Ba$_2$AlTaO$_6$ (barium aluminum tantalum oxide) in Fm$\bar{3}$m, #225; r²SCAN; shear modulus (Hill average) 105.4 GPa; Young's modulus (Hill average) 264.1 GPa; Poisson's ratio (Hill average) 0.253; longitudinal speed of sound in a polycrystal 6.484 km/s; transverse speed of sound in a polycrystal 3.728 km/s
TiSi (titanium silicide) in Cmmm, #65, +2.25% shear, axes [010] and [001]; PET-OMAD-S (machine-learned potential) (remark: without LO-TO splitting); highest zone-center phonon frequency 369 cm⁻¹
IrPt$_2$NiSi$_2$ (iridium platinum nickel silicide) in R$\bar{3}$m, #166; LDA; volume 14.5 Å³ per atom
WS$_2$ (tungsten sulfide), 2D form; HSE06@PBE; calculated smallest direct gap 2.491 eV
CaNi4O8 in R-3m; vdW-DF (remark: doubtful: it includes the strain energy of another functional's geometry); formation energy -1.27 eV per atom
Ga$_5$AsSb$_4$ in P4/mmm, #123; SCAN (remark: doubtful); density of states within about 0.2 eV of the Fermi level 0.418 states/eV per atom
LaBi$_5$Al$_2$O$_{12}$ (lanthanum bismuth aluminum oxide) in Cm, #8; GGA-PBEsol; mean electron effective mass 0.57 electron masses
BaPbTi2O6 in Amm2; MACE-MPA-0 (machine-learned potential); formation energy -2.85 eV per atom
BaSrCl$_4$ (barium strontium chloride) in P4/mmm, #123; LDA; elastic constant C33 78.98 GPa; elastic constant C44 12.37 GPa; Poisson's ratio (Hill average) 0.350; longitudinal speed of sound in a polycrystal 4.353 km/s; transverse speed of sound in a polycrystal 2.092 km/s; elastic Debye temperature 231.0 K
RbAsF$_6$ in R$\bar{3}$, #148, -1.6% axial strain in the [0001] direction; GGA-PBE (remark: doubtful); hole mass (harmonic mean over directions) 6.957 m_e
Nb$_3$W$_3$Co$_6$Pt intermetallic in Cm, #8; LDA (remark: doubtful: it includes the strain energy of another functional's geometry); formation energy -0.19 eV per atom
WTi$_2$VO$_8$ (tungsten titanium vanadium oxide) in Pmmm, #47, lattice fixed to that of WNb$_2$VO$_8$; GGA-PBE (remark: doubtful); largest spin moment on one atom 1.326 μB
VNbCN in Pmm2, #25; r²SCAN; formation energy -0.85 eV per atom
NbP (niobium phosphide) in I4$_1$md, #109; GGA-PBE; bulk modulus 190 GPa [lab value: bulk modulus 207 GPa (synchrotron XRD in a diamond anvil cell)]
GdB$_6$ (gadolinium boride) in Pm$\bar{3}$m, #221, lattice fixed to that of LaB$_6$; GGA-PBE; net magnetic moment 0.97 μB per atom
LiInS$_2$ (lithium indium sulfide) in P3m1, #156; LDA; lowest optical phonon at the zone centre (negative if imaginary) 55.24 cm⁻¹
tetragonal ordered Ba0.5Sr0.5HfO3 in No. 123, (110) plane strained biaxially by +1.6%; GGA-PBEsol; lattice constant a 4.136 Å; lattice constant c 8.381 Å; density 7.853 g/cm³; mean distance to the nearest neighbour 2.237 Å; shortest distance from O to its first shell of neighbours 2.065 Å; longest distance from O to its first shell of neighbours 2.126 Å
ZrGa$_3$ intermetallic in I4/mmm, #139, lattice fixed to that of TaGa$_3$; GGA-PBEsol (remark: without LO-TO splitting); highest zone-center phonon frequency 280 cm⁻¹
rhombohedral KNbO$_3$ in R3m, #160; GW (G0W0@LDA); calculated smallest direct gap 4.991 eV
HfZr2MoSi4 in Pmmm; PET-OMAD-S (machine-learned potential); volume 16.5 Å³ per atom
InGaSc2N4 in R3m, +1.5% biaxial strain in the (0001) plane; GGA-PBE; volume 14.6 Å³ per atom
Ca$_2$ZnO$_3$ (calcium zinc oxide) in Immm, #71, +2.4% isotropic strain within the (001) plane; GGA-PBE; lattice constant a 3.373 Å; lattice constant b 4.874 Å; lattice constant c 9.674 Å; density 4.042 g/cm³; mean distance to the nearest neighbour 2.287 Å; shortest distance from O to its first shell of neighbours 2.253 Å
La2RuAlO6 in P4/mmm; PET-OMat-S (machine-learned potential) (remark: without LO-TO splitting); highest zone-center phonon frequency 725 cm⁻¹
wurtzite InN in P63mc; PW91; bulk modulus 125 GPa [lab value: bulk modulus 126 GPa (powder)]